Calculated properties

In the lab, CaF2 (Fm-3m) shows a shear modulus of 42.6 GPa (298 K, Hill average of single-crystal elastic constants, ultrasonic), a Young's modulus of 96 GPa, a Poisson's ratio of 0.29 (cubic, polycrystal, 293 K), a C11 of 164.4 GPa (single crystal, 293 K, ultrasonic) and a C12 of 43.98 GPa (single crystal, 298 K).
Q: What does revPBE+D3 give for fluorite calcium fluoride?
A: The isotropic shear modulus is 37.6 GPa, the isotropic Young's modulus is 96.7 GPa, the isotropic Poisson's ratio is 0.287, the elastic constant C11 is 152 GPa, the elastic constant C12 is 37.5 GPa and the elastic constant C13 is 37.5 GPa.

When SiSe2 (Ibam) is measured, a = 5.76, b = 6.03, c = 9.76 Å (diffraction, on the paper's own axes).
Q: What does BLYP give for orthorhombic silicon diselenide (remark: it relaxed far from the starting structure)?
A: The lattice constant a is 11.072 Å, the lattice constant b is 18.840 Å and the lattice constant c is 6.067 Å.